* B1 lithium chloride: r2SCAN+rVV10 νTO(Γ) 208 1/cm; vs measured: zone-centre TO phonon 191.1 cm⁻¹
* tetragonal ordered Ba0.9Sr0.1TiO3 (P4): r2SCAN+rVV10 formation energy per atom -3.49 eV per atom
* trippkeite copper(II) metaarsenite: PBE0 magnetic moment 0.14 μB/atom; vs measured: net moment 0.15 μB/atom (at 1.85 K, by SQUID magnetometry, on randomly oriented crystals)
* FeB-type PtY: r2SCAN cell length a 7.059 Å, b-axis lattice constant 4.504 Å, lattice constant c 5.550 Å
* 2H-tungsten(IV) selenide: r2SCANh (remark: the highest of several in any direction) zone-center LO phonon frequency 314 1/cm
* antifluorite rubidium(I) oxide (Fm-3m): PET-OMATPES (a learned potential that was trained on r2SCAN), at its own relaxed structure and not DFT's formation energy per atom -1.14 eV per atom; vs measured: formation enthalpy -339 kJ/mol, or -1.17 eV/atom (298 K)
* rhombohedral AgAsSe2 (R-3m): HSE06 cell length a 3.874 Å, lattice constant c 19.785 Å; vs measured: a = 3.915, c = 20.376 Å (diffraction)
* half-Heusler SnPtTi: LDA cell length a 6.107 Å; vs measured: a = 6.16 Å (diffraction)
* AlB2-type VB2 (P6/mmm): optB88-vdW isotropic shear modulus 233 GPa, polycrystalline elastic modulus E 548 GPa, polycrystalline Poisson's ratio ν 0.174, c11 669 GPa, c12 120 GPa, c13 125 GPa; vs measured: Young's modulus 510 GPa
* Ag3PO4 (P-43n): revTPSS calculated Eg 0.11 eV
* orthorhombic indium monobromide (Cmcm): PBEsol static relative permittivity 41.3; vs measured: static permittivity 34.7
* rock-salt NaBr (Fm-3m): MACE-MPA-0 (a learned potential that was trained on PBE), at its own relaxed structure and not DFT's formation energy per atom -1.58 eV per atom; vs measured: formation enthalpy -359.8 kJ/mol (B1, 298 K)
* cubic BaF2 (Fm-3m): HSE06 calculated Eg 8.74 eV; vs measured: band gap 10.5 eV
* NaCl-type thorium nitride: BEEF-vdW, with its ensemble's spread formation energy per atom -1.52 eV per atom; vs measured: formation enthalpy -391.2 kJ/mol (298 K)
* delafossite copper(I) gallium oxide: r2SCAN+D4 (remark: the highest of several in any direction) zone-center LO phonon frequency 764 1/cm
* chalcopyrite copper gallium ditelluride (I-42d): B3LYP calculated Eg 1.25 eV; vs measured: band gap 1.23 eV (chalcopyrite)